Simulation summary

crystal  symmetry  system  functional  remark  result  observed
CrRu3  Pmmn  (001) surface, 4.6 Å film  optB88-vdW  -  work function 4.7 eV  -
AgAl  P21/m  -  DFT-r2SCAN  -  average volume per atom 17 Å³/atom  AgAl (R-3m): volume = 17.18 Å³/atom (diffraction)
Al4CuNi2Pt  P4mm, No. 99  -  DFT-PBEsol  -  K_0 167 GPa  -
MoNb3Ta  P-1, No. 2  Bi substitutional on Ta (Bi_Ta), 1 out of 6  BEEF-vdW  -  N(E) within ~0.4 eV of E_F 1.018 states/eV per atom  -
SnCu4Sr  F-43m, No. 216  Ag substitutional on Cu (Ag_Cu), 1 out of 16  DFT-r2SCAN  -  lattice parameter along the a axis 7.411 Å; mean dopant–neighbour distance over the 6 closest atoms 2.714 Å; relative change in volume per atom 1.923 %  -
GaIn7P4As4  R3m, No. 160  neutral vacant P site (Va_P) (site 1 of 4), 48-atom host supercell, chemical potentials taken from the elemental phases  TM  doubtful: it includes the strain energy of another functional's geometry  E_form 2.6 eV  -
(11-20)-oriented GaRaAs surface  P3m1, No. 156  t_film = 6.5 Å  DFT-r2SCAN  -  CBM depth below vacuum 2.5 eV  -
AgZn2GaS4  I-42m  (100) surface, 8.2 Å film  DFT-HSE06  -  valence band maximum below the vacuum level 6.8 eV  -
SrNiCuSi  R3m  -  DFT (LDA)  doubtful: it includes the strain energy of another functional's geometry  formation energy from the elements -0.4 eV atom⁻¹  -
AlGa3Ca  I4mm, No. 107  neutral vacant Ca site (Va_Ca), 25-atom host supercell, chemical potentials taken from the elemental phases  MS1  doubtful: it includes the strain energy of another functional's geometry  E_form 2.5 eV  -
MgInCl3  Pm-3m  Br substituting for Cl, 1 in 24  MACE-MPA-0 (machine-learned potential)  doubtful: the cell's symmetry or starting geometry may have kept it from a lower structure  energy of substitution 0.5 eV  -
CoWZrSi2  I-4m2, No. 119  Mo substitutional on W (Mo_W), 1 out of 5  DFT-PBEsol  -  N(E) within ~0.4 eV of E_F 0.883 states/eV per atom; electron spin polarization in an energy window around E_F -17.99 %; total spin magnetic moment of the cell 5.573 μB; max. atomic spin moment m_s 0.862 μB  -
Ga6AlAs4Sb3  Cm  -  vdW-DF3-opt2  -  calculated electronic gap between occupied and empty levels 0.000 eV  -
Mg3Y3CuZn2  P-62m  (10-10) surface, 6.4 Å film  DFT-HSE06  -  calculated E_g 0.0 eV  -
SrSbO2Cl  Cmcm, No. 63  -  DFT-PBEsol  -  effective mass of electrons 0.69 m_e  -
ScSbSe2Te  P1, No. 1  neutral Se self-interstitial (Se_i), periodic cell with 40 atoms  r2SCAN+D3(BJ)  -  maximum atomic displacement in the host lattice 1.189 Å  -
(100)-oriented MnGe4Se5 surface  I4, No. 79  t_film = 8.7 Å  DFT (LDA)  doubtful: it includes the strain energy of another functional's geometry  γ_surf 0.5 J m-2  -
(100)-oriented InPd7 surface  I4/mmm, No. 139  t_film = 5.9 Å  MACE-MPA-0 (machine-learned potential)  -  γ_surf 1.5 J m-2  -
RhFeBaAs2  I-4m2, No. 119  -  DFT-r2SCAN  -  N(E) within ~0.2 eV of E_F 0.455 states/eV per atom  -
(100)-oriented Ni3PtFe3Mn surface  Imm2, No. 44  t_film = 8.9 Å  MACE-MPA-0 (machine-learned potential)  -  γ_surf 2.3 J m-2  -
(001)-oriented VNbSi surface  Pnma, No. 62  t_film = 7.9 Å  HSEsol  doubtful: it includes the strain energy of another functional's geometry  γ_surf 3.3 J m-2  -
(101)-oriented AlGaSrSe4 surface  P4/nbm, No. 125  t_film = 12.0 Å  DFT-PBEsol  -  CBM depth below vacuum 3.9 eV  -
Sc2LaO4  Fd-3m, No. 227  neutral O self-interstitial (O_i), periodic cell with 56 atoms  OFR2  -  N(E) within ~0.4 eV of E_F 0.206 states/eV per atom  -
In4Pd8LaSr19  Cm, No. 8  -  DFT-r2SCAN  -  N(E) within ~0.4 eV of E_F 0.543 states/eV per atom  -
SnZnCu2Se3Te  Cm, No. 8  In substitutional on Zn (In_Zn), 1 out of 4  DFT-r2SCAN  -  energy of substitution 0.6 eV  -
CuRuYLa  -  (110)-oriented film, with a thickness of about 7 Å  DFT-PBEsol  -  lattice parameter along the a axis 4.899 Å; lattice parameter b 6.928 Å; mean NN distance 2.853 Å; thickness d from the bottommost to the topmost atom 5.240 Å  -
GaIn6As5Sb2  Cm, No. 8  Hf substitutional on In (Hf_In) (site 1 of 6), 1 out of 18  DFT-r2SCAN  -  lattice parameter along the a axis 7.572 Å; lattice parameter b 4.363 Å; c 25.26 Å; mean dopant–neighbour distance over the 4 closest atoms 2.712 Å; relative change in volume per atom 0.275 %  -
SnScTe  P4/nmm, No. 129  -  DFT-r2SCAN  -  formation energy from the elements -0.9 eV atom⁻¹  -
Pu4Se3S  Pm-3m, No. 221  -  DFT-PBEsol  -  ΔE_mix vs. Fm-3m PuSe and Fm-3m PuS 21.38 meV/atom; Voigt-Reuss-Hill Poisson ratio ν_VRH 0.272; isotropic aggregate V_P 3.492 km/s; transverse elastic wave velocity in the polycrystal 1.954 km/s; elastic-constant Debye temperature T_D 226.7 K  -
V4GaIn3O16  C2, No. 5  -  DFT-PBEsol  -  calculated E_g 1.7 eV  -
Hf2AsP  R3m, No. 160  neutral vacant As site (Va_As), 52-atom host supercell, chemical potentials taken from the elemental phases  MACE-MPA-0 (machine-learned potential)  -  E_form 3.2 eV  -
Re4YSi2  P4_2/mnm, No. 136  Ge substitutional on Si (Ge_Si), 1 out of 8  HSE12s  -  N(E) within ~0.4 eV of E_F 0.364 states/eV per atom  -